| formula | space group | case | theory | remark | result | experimental value |
|---|---|---|---|---|---|---|
| rutile CrO$_2$ | P4$_2$/mnm | (100) surface, film thickness 6.6 Å | PBEsol | - | mean distance to the nearest neighbour 1.822 Å; distance between the film's outermost nuclei 6.159 Å; shortest distance between two atoms 1.782 Å | - |
| CsCNS | Pnma | (100) surface, 4.1 Å film | PET-OMAD-S+D3(BJ) (machine-learned potential) | - | surface energy 0.2 J/m² | - |
| LiO | P$\bar{6}$2m | chlorine incorporated on the oxygen sublattice (site 2 of 2), sublattice concentration 1/18 | PBEsol | - | calculated widest gap near the Fermi level 1.959 eV; calculated gap between filled and empty levels 0.000 eV | undoped LiO (P63/mmc): optical gap 3.0 eV (powder, 295 K, UV/Vis diffuse reflectance) |
| La$_4$HfZr$_3$O$_{14}$ | R$\bar{3}$m | - | PBE | - | density 6.403 g/cm³; mean distance to the nearest neighbour 2.175 Å; lattice constant a 7.672 Å; lattice constant c 18.80 Å; mean distance from Zr to its 6 nearest neighbours 2.115 Å; mean distance from Hf to its 6 nearest neighbours 2.104 Å | - |
| Ga$_3$PAs$_2$ | P3m1 | neutral gallium monovacancy (site 6 of 6), 36 atoms per supercell | MS2 | doubtful | net spin moment of the cell 0.124 μB; largest spin moment on one atom 0.011 μB | - |
| HfZr$_5$N$_6$ | P2/m | neutral oxygen in an interstitial position, 24 atoms per supercell | PBEsol | - | density of states within about 0.4 eV of the Fermi level 0.283 states/eV per atom | - |
| IrNi₄PdSi₈Zr₂ | Pm | - | SCAN | doubtful: it includes the strain energy of another functional's geometry | energy of mixing from ZrPdNi2Si4 and ZrIrNi2Si4 in the Pm structure -13.53 meV/atom | - |
| Ga$_2$Al$_2$P$_3$As | Cm | - | PW91 | - | volume 22 Å³ per atom | - |